First-principles data

PBEsol run on Sb4AlP5 (I-4m2) finished: mean atomic volume = 25.4 Å³ per atom
mBEEF run on Sr2LuInTe4 (P2/m) finished: mean atomic volume = 35.2 Å³ per atom
TPSS run on Co2PtAl3 (P4/mmm) finished: mean atomic volume = 12.4 Å³ per atom
MS-B86bl run on TiIrGa (P63/mmc) finished: mean atomic volume = 14.7 Å³ per atom
optPBE-vdW run on CoP2O6 (P-31m) (remark: not the ground state) finished: mean atomic volume = 8.9 Å³ per atom; vs experimental value: CoP2O6 (C2/c): volume = 11.84 Å³/atom (diffraction)
r²SCAN run on Ga6Al2P5Sb3 (R3m), (11-20) plane strained biaxially by +1.6% finished: mean atomic volume = 24.0 Å³ per atom
MACE-MPA-0 (machine-learned potential) run on Fe5Ni7 (Cmmm) finished: mean atomic volume = 11.4 Å³ per atom
HSE06 run on WRhPtPd (P4mm) finished: mean atomic volume = 14.8 Å³ per atom